Simulation summary

We ran B3LYP on zero-dimensional perovskite Cs4PbBr6 in R-3c and found that its computed minimum vertical gap between the valence and conduction bands is 5.20 eV. In experiments on Cs4PbBr6 (R-3c), the optical gap is 3.9 eV (Pb2+ A-band transition energy).

When orthorhombic copper(II) telluride is calculated with r2SCAN+D3, the volume per atom is 22.4 Å3/atom. As measured, CuTe (Pmmn) has a volume of 21.37 Å³/atom (diffraction).

We ran AM05 on zinc germanate in R-3 and found that its computed minimum vertical gap between the valence and conduction bands is 2.19 eV. In the lab, it shows a band gap of 4.4 eV (powder, diffuse reflectance).

When magnesium tetraboride in Pnma is calculated with MACE-MPA-0 (a learned potential that was trained on PBE), at its own relaxed structure and not DFT's, the volume per atom is 8.9 Å3/atom. Experiment gives it a volume of 9.04 Å³/atom (diffraction).

We ran vdW-DF3-opt2 on fluorite-type cobalt disilicide in Fm-3m and found that its formation energy is -0.47 eV atom⁻¹. Experiment gives it a formation enthalpy of -23.6 kcal/mol (CaF2 type, 298 K).

When Ba3NiSb2O9 in P63mc is calculated with PBE+U, the volume per atom is 14.4 Å3/atom. As measured, it has a volume of 14.15 Å³/atom (diffraction).

We ran revPBE+D3 on NbNi3 in Pmmn and found that its volume per atom is 11.8 Å3/atom. Experimentally, it has a volume of 12.32 Å³/atom (diffraction).

We ran optB86b-vdW on blue bronze K3Mo10O30 and found that its volume per atom is 14.1 Å3/atom. Experiment gives K3Mo10O30 (C2/m) a volume of 14.08 Å³/atom (diffraction).

We ran BEEF-vdW on titanium mononitride (remark: the same as its TO mode, since it is a metal in this method) and found that its ω_LO(q → 0) is 504 cm^-1.

When cadmium telluride is calculated with r2SCANh, the compression modulus is 41 GPa. When it is measured, the bulk modulus is 42 GPa (zincblende).

We ran r2SCAN+rVV10 on YNiGe3 in Cmmm and found that its volume per atom is 17.7 Å3/atom.

When TlAgSe2 in P-31m is calculated with PBE0, the volume per atom is 43.1 Å3/atom. Experimentally, it has a volume of 28.01 Å³/atom (diffraction).

We ran r2SCAN meta-GGA on Rh2VSn in I4/mmm and found that its formation energy is -0.49 eV atom⁻¹.

When gadolinium iron borate in R32 is calculated with r2SCAN+D4, the stiffness matrix element C33 is 215 GPa, the stiffness matrix element C44 is 48.8 GPa and the stiffness matrix element C66 is 71.7 GPa.

When bismuth copper oxyselenide in P4/nmm (using the r²SCAN-relaxed structure) is calculated with DD-RSH-CAM (remark: without spin–orbit coupling, which may invert its bands), the computed energy gap is 1.26 eV. Measurements on BiCuOSe (P4/nmm) find a band gap of 0.8 eV (tetragonal ZrCuSiAs type, powder, 300 K, UV-Vis diffuse reflectance).

We ran optB86b-vdW on EuCd2P2 in P-3m1 and found that its unit-cell parameter a is 4.325 Å and its c lattice constant is 6.982 Å. When it is measured, a = 4.324, c = 7.179 Å (powder X-ray diffraction).